First-principles data

CuCrO₄ [P1̄] | r2SCAN+U | maximum atomic magnetic moment μ_max 0.71 Bohr magnetons | magnetisation μ_0M 0.00 T | energy of the lowest non-ferromagnetic order relative to the ferromagnetic state -2 meV per magnetic atom
Fe₅Pd [P4/mmm] | r²SCAN (remark: the magnetic order is undecided) | maximum atomic magnetic moment μ_max 3.15 Bohr magnetons | magnetisation μ_0M 2.26 T | modulus of the electron spin polarization P(E_F) 60 % | energy of the lowest non-ferromagnetic order relative to the ferromagnetic state 4 meV per magnetic atom
CrTiSbO₆ [P4̄2₁m] | r2SCAN+U | maximum atomic magnetic moment μ_max 2.41 Bohr magnetons | magnetisation μ_0M 0.00 T | energy of the lowest non-ferromagnetic order relative to the ferromagnetic state -12 meV per magnetic atom
Ac₄Ir₆O₁₉ [I23] | r²SCAN | maximum atomic magnetic moment μ_max 0.60 Bohr magnetons | magnetisation μ_0M 0.00 T | energy of the lowest non-ferromagnetic order relative to the ferromagnetic state -5 meV per magnetic atom
orthorhombic GdScO₃ | r²SCAN | maximum atomic magnetic moment μ_max 6.85 Bohr magnetons | magnetisation μ_0M 0.00 T | energy of the lowest non-ferromagnetic order relative to the ferromagnetic state -2 meV per magnetic atom
ferberite (FeWO4) [P2/c] | r2SCAN+U | maximum atomic magnetic moment μ_max 3.45 Bohr magnetons | magnetisation μ_0M 0.00 T | energy of the lowest non-ferromagnetic order relative to the ferromagnetic state -5 meV per magnetic atom [measured: ordered moment 4.75 μB (for Fe, 30 K, neutron powder diffraction)]
La₃Si₂ [P4/mbm] | r2SCAN+rVV10 (remark: the magnetic order is undecided) | maximum atomic magnetic moment μ_max 0.12 Bohr magnetons | magnetisation μ_0M 0.06 T | modulus of the electron spin polarization P(E_F) 32 % | energy of the lowest non-ferromagnetic order relative to the ferromagnetic state 4 meV per magnetic atom
CaTcO3 [Pnma] | r²SCAN | maximum atomic magnetic moment μ_max 1.53 Bohr magnetons | magnetisation μ_0M 0.00 T | energy of the lowest non-ferromagnetic order relative to the ferromagnetic state -241 meV per magnetic atom